monoclinic Cs2KTl3I6 [Cm] was studied in DFT (r2SCAN), where its mean atomic volume equals 48.8 A^3/atom. tetragonal SrAuIn2Ge [I4mm] (+1% uniaxial strain along [110]) was studied in DFT (PBEsol), where its mean atomic volume equals 24.2 A^3/atom. tetragonal WMoSn [I4/mmm] (at 3 GPa) was studied in hybrid DFT (HSE06), where its mean atomic volume equals 18.2 A^3/atom. Within GAM, monoclinic LiO (lithium peroxide) [C2/m] (-1.2% uniaxial strain along [010]) is found to have a mean atomic volume of 9.3 A^3/atom. Measurements on unstrained LiO (P63/mmc) find a volume of 8.47 Å³/atom (diffraction). Within DFT (PBEsol), orthorhombic SiC (silicon carbide) [Imm2] is found to have a mean atomic volume of 10.8 A^3/atom. Experiment gives SiC (R3m) a volume of 10.33 Å³/atom (diffraction). Within MACE-MPA-0 (machine-learned potential), orthorhombic Hf3Mn2In [Cmmm] is found to have a mean atomic volume of 17.9 A^3/atom. monoclinic GePb3C3Sn [Cm] was studied in DFT (PBEsol), where its mean atomic volume equals 20.5 A^3/atom. Within vdW-DF3-opt1, monoclinic ordered Hf0.5Zr0.5GeO4 [Cm] is found to have a mean atomic volume of 12.3 A^3/atom. Within PET-OMAD-S (machine-learned potential), rhombohedral Ba2IrCu [R3m] (+1.5% biaxial strain in the (0001) plane) is found to have a mean atomic volume of 35.4 A^3/atom. Within MACE-MPA-0 (machine-learned potential), orthorhombic SrMg2AuAg [Fmm2] is found to have a mean atomic volume of 24.8 A^3/atom. Within MACE-MPA-0 (machine-learned potential), B2 CoFe (+2.4% biaxial strain in the (110) plane) is found to have a mean atomic volume of 12.0 A^3/atom. In the lab, unstrained CoFe (Pm-3m) shows a volume of 11.66 Å³/atom (diffraction). Within DFT (PBEsol), MgSc2SiO6 [R-3] is found to have a mean atomic volume of 9.8 A^3/atom. Within rMS-RPBEl, cubic ZrCu2Cd [Fm-3m] is found to have a mean atomic volume of 16.1 A^3/atom. RbAgSnCl6 [P312] was studied in rSCAN, where its mean atomic volume equals 31.8 A^3/atom. trigonal barium disilicide was studied in MS-B86bl, where its mean atomic volume equals 25.7 A^3/atom. As measured, it has a volume of 25.20 Å³/atom (diffraction). tetragonal CaIr2Al3 [P4/mmm] was studied in SevenNet-0 (machine-learned potential) (remark: doubtful: it relaxed to a cell whose proportions differ from the given one's by over 8%), where its mean atomic volume equals 16.6 A^3/atom. Within DFT (r2SCAN), trigonal CsTlZrF6 [P312] is found to have a mean atomic volume of 23.8 A^3/atom. InGa2AlSb2As2 [Cm] (-3% uniaxial strain along [001]) was studied in DFT-LDA, where its mean atomic volume equals 25.9 A^3/atom. Within WC, Heusler YAu2In is found to have a mean atomic volume of 20.4 A^3/atom. In the lab, YAu2In (Fm-3m) shows a volume of 20.58 Å³/atom (diffraction). Y6C3Se2S [C2/m] (at 3 GPa) was studied in hybrid DFT (HSE06), where its mean atomic volume equals 19.2 A^3/atom. Within GFN1-xTB (tight binding), triclinic SnGe7Si4 [P1] (-0.8% biaxial strain in the (001) plane) is found to have a mean atomic volume of 23.7 A^3/atom. Within DFT (PBEsol), trigonal BaMnWO6 [P312] is found to have a mean atomic volume of 14.2 A^3/atom. Cu5Sb [C2/m] was studied in DFT (r2SCAN), where its mean atomic volume equals 13.4 A^3/atom. Within DFT (r2SCAN), CaGeTe2 [R-3m] (at 4 GPa) is found to have a mean atomic volume of 27.7 A^3/atom.